First-principles data

magnesium manganese scandium oxide (MgMnScO4) in Cm, no. 8 by r2SCAN+U (remark: the magnetic order is undecided) => total magnetic moment per atom 0.57 μB per atom
gallium niobium tungsten sulfide (GaNbWS5) in P1, no. 1 by r2SCAN+rVV10 => cell volume per atom 19.5 A^3/atom
Sc3B4C in C2/m, (203) surface by r²SCAN => specific surface energy 2.12 J/m^2
tantalum boride (Ta3B) in Pmc21, no. 26 by r²SCAN => total magnetic moment per atom 0.00 μB per atom
YMoSbO7 in P212121 by r2SCAN+rVV10 => heat of formation -2.35 eV atom⁻¹
MnCo3Al4 intermetallic in P4/mmm, no. 123 by r²SCAN => heat of formation -0.45 eV atom⁻¹
bismuth arsenide in C2/m, no. 12, (100) slab by r2SCAN+rVV10 => specific surface energy 0.28 J/m^2
Sr2PtH2I2 in P-3m1 by r2SCAN+rVV10 => heat of formation -1.18 eV atom⁻¹
lanthanum gadolinium oxide (La6Gd2O11) in Pm, no. 6 by r²SCAN => maximum local magnetic moment 6.88 μ_B, magnetic polarization J 0.00 T, lowest energy among non-FM spin configurations, referenced to FM -18 meV per magnetic atom
nickel palladium antimonide (Ni3PdSb3) in Cmcm, no. 63 by r2SCAN+rVV10 => mass density 9.32 g/cm^3, E_compound − E_competing phases 67 meV atom⁻¹, cohesive energy 4.17 eV atom⁻¹, N(E_F) 0.47 per eV per atom
Cd4MnFe4Al6S20 in C2, no. 5 by r²SCAN => total magnetic moment per atom 0.14 μB per atom
TaZn in P4/nmm by r²SCAN => total magnetic moment per atom 0.00 μB per atom
W2Mo2CH2 in Pbam by r²SCAN => modulus of elasticity in shear 185 GPa, elastic modulus 463 GPa
zinc iron gold selenide (ZnFeAuSe3) in P21, no. 4 by r2SCAN+rVV10 => cell volume per atom 22.9 A^3/atom
MnCoAsF in P4mm, no. 99 by r2SCAN+rVV10 => total magnetic moment per atom 0.03 μB per atom
molybdenum manganese arsenide (MoMn3As3) in C2/m, no. 12 by r2SCAN+rVV10 => heat of formation -0.37 eV atom⁻¹
yttrium iridium selenide (Y2IrSe5) in Cm, no. 8 by PET-MAD, harmonic, on a structure that the potential relaxed and DFT didn't => frequency of the softest zone-centre optic mode with a machine-learning interatomic potential (negative when imaginary) 6 cm-1, MLIP highest zone-center phonon frequency without the non-analytical correction 285 cm-1, lowest phonon frequency at cell-doubling wavevectors from a machine-learning potential (negative if imaginary) 3 cm-1, most negative phonon frequency (MLIP, 0 if no imaginary modes) 0 cm-1, MLIP maximum phonon frequency 285 cm-1, first moment of the normalised phonon DOS from a machine-learned potential 147 cm-1
Fe7Si3O10(OH)8 in P1, no. 1 by r2SCAN+U+rVV10 => calculated E_gap 0.81 eV
Mn3Ir7Al6 in P4mm, (101) surface by r²SCAN => specific surface energy 2.34 J/m^2
aluminum tin niobium oxide (AlSnNbO6) in P321, no. 150, no spin by r2SCAN+U+rVV10 => cell volume per atom 10.6 A^3/atom
CuSCN in P63mc by r²SCAN => calculated E_gap 2.17 eV; vs measured: band gap = 3.6 eV
chalcopyrite MgSiP2 in I-42d by HSE => cell volume per atom 20.8 A^3/atom; vs measured: volume = 20.65 Å³/atom (diffraction)
barium iridium sulfide (Ba2Ir2S5) in P1, no. 1 by r²SCAN => mass density 5.53 g/cm^3, E_compound − E_competing phases 125 meV atom⁻¹, cohesive energy 4.92 eV atom⁻¹
lithium vanadium tungsten oxide (LiVWO6) in P-1, no. 2 by r2SCAN+rVV10 => bulk elastic modulus 79 GPa